At the HSEsol level, Al2CrZr3C2 [P3m1] shows a density of states within about 0.2 eV of the Fermi energy of 0.229 states/eV per atom, a spin polarisation in the vicinity of the Fermi level of -5.69 % and a maximum site-projected spin moment of 2.446 μB.
According to r2SCAN+D3(BJ), copper(II) hexafluorozirconate [P-3] has a V/N of 13.6 Å^3/atom.
According to HSE06, Mg2HfGeO6 [R3] (+1.2% uniaxial strain along [0001]) has a computed band gap Eg of 5.88 eV.
According to r2SCAN, SrFeHgGa2 [P4/mmm] (remark: not the ground state; doubtful) has a density of states within about 0.2 eV of the Fermi energy of 0.362 states/eV per atom.
At the r2SCAN level, NbSrPS2 [P4/mmm] shows a computed band gap Eg of 0.00 eV.
At the MACE-MPA-0 (machine-learned potential) level, IrCo3Ag4Te8 [R-3m] (biaxially strained by -3% in the (0001) plane) shows an E_strain of 14.59 meV atom⁻¹ and an average in-plane stress (σxx + σyy)/2 (tensile > 0) of -3.059 GPa.
At the PET-OMAD-S (machine-learned potential) level, Pd2S3 [R-3] shows a second-order elastic constant C44 of 25.30 GPa, a Voigt-Reuss-Hill Poisson ratio ν_VRH of 0.324, a longitudinal sound speed in the polycrystalline material of 4.256 km/s, a shear sound speed (polycrystalline) of 2.171 km/s and a Debye temperature ΘD from the average sound velocity of 277.1 K.
According to PBEsol, InMg2SbO6 [R3] has an E_f of -2.13 eV atom⁻¹.
According to HSE06, Y2La4Si3Se3 [C2/m] has an E_f of -1.50 eV atom⁻¹.
According to r2SCAN, InCuSbTe4 [Imma] has a V/N of 30.7 Å^3/atom.
At the r2SCAN+D3(BJ) level, C2I4O2Pt2 [C2/c] (+1.6% equibiaxial strain in (010), other strain components zero) shows a computed minimum direct band gap of 1.897 eV.
According to PBEsol, potassium oxopentachloromolybdate(V) [I4mm] (uniaxially strained by -2% along [100]) has a magnetic moment of 0.11 μB per atom.
At the r2SCAN level, InCoSc3 [P6_3/mmc] (uniaxially strained by -0.8% along [1-100]) shows a lattice parameter a of 6.862 Å, a cell length c of 5.103 Å, a density of 4.898 g cm⁻³, a mean nearest-neighbor separation of 2.604 Å, a minimum distance from Co to its nearest neighbors of 2.458 Å and a longest Co bond length in the first coordination shell of 2.551 Å.
According to MN12-SX, Sc3In3WO12 [R3] (remark: doubtful: the run may have ended in a false, metastable or unconverged electronic or spin state) has a computed band gap Eg of 4.22 eV.
At the r2SCAN+rVV10 level, NbSn3S2Se6 [P2/m] shows a lattice parameter a of 6.106 Å, a lattice parameter b of 3.697 Å, a cell length c of 13.28 Å, a density of 5.468 g cm⁻³, a mean nearest-neighbor separation of 2.608 Å and a conventional unit-cell parameter β of 90.11 °.
According to HSE06, Pb4Ni4Y3 [Immm] has a density of states within about 0.4 eV of the Fermi energy of 0.449 states/eV per atom.
According to SOGGA, Sn3HfS6Se2 [P3m1] (biaxially strained by -3% in the (10-10) plane) (remark: doubtful: the gap is so narrow that the bands may be crossed or inverted) has a computed minimum direct band gap of 0.680 eV.
According to WC, Cu2Ta [Fmmm] has a computed band gap Eg of 0.00 eV.
According to WC, Ga5In3Sb5As3 [Pmm2] (remark: doubtful: it includes the strain energy of another functional's geometry) has an E_f of -0.14 eV atom⁻¹.
At the rVV10 level, C8O4Se2 [Pca2_1] shows a V/N of 14.9 Å^3/atom. As measured, C8O4Se2 (Pnnm) has a volume of 15.39 Å³/atom (diffraction).
According to PBEsol+SOC, MoBaPO6 [P312] has a maximum site-projected spin moment of 0.778 μB and a max. abs. orbital moment on a single atom of 0.005 μB.
According to DSH, RbSbF4 [C2] (on the lattice of CsSbF4) has a computed band gap Eg of 8.39 eV.
According to MACE-MPA-0 (machine-learned potential), Sn4CoRuCa2 [Amm2] (biaxially strained by +0.5% in the (001) plane) has a V/N of 22.0 Å^3/atom.
At the SCAN+rVV10 level, CaEuFe4Si4 [Cmmm] (-1% biaxial strain in the (010) plane) shows a magnetic moment of 1.07 μB per atom.
At the rev-vdW-DF2 level, xenon [Fm-3m] (under 2 GPa) shows a V/N of 46.1 Å^3/atom.
At the PBEsol+DMFT level, FeCrV [P4/nmm] shows a max. long-lived d moment (PM state) of 0.888 μB, a largest instantaneous d-shell magnetic moment of 1.928 μB and a mass enhancement factor of 2.149.
At the r2SCAN level, VWO4 [Pmn21] shows a magnetic moment of 0.36 μB per atom.
According to PBEsol, CuPdV3 [I4mm] has a V/N of 12.9 Å^3/atom.
According to PBEsol, indium niobate [P2/c] (uniaxially strained by +0.5% along [010]) has a photon energy at which the absorption coefficient reaches 10 μm⁻¹ of 3.704 eV, an optical reflectivity at a wavelength of 589 nm of 18.38 %, a refractive index at 589 nm of 2.501, a 589 nm extinction coefficient of 0.000, a refractive index at 193 nm of 1.833 and a 193 nm extinction coefficient of 1.251.
According to PBEsol, Ga4In3N3As4 [R3m] has a density of states within about 0.4 eV of the Fermi energy of 0.114 states/eV per atom.
At the HSE06 level, V7Ta [I4/mmm] (under 12 GPa) shows a density of states within about 0.2 eV of the Fermi energy of 1.181 states/eV per atom.
According to PBEsol, MgHf4C2As [P-6m2] (uniaxially strained by -0.8% along [0001]) has a density of states within about 0.2 eV of the Fermi energy of 0.621 states/eV per atom, an E_strain of 0.657 meV atom⁻¹ and a σ_uniaxial (tensile > 0) of -1.437 GPa.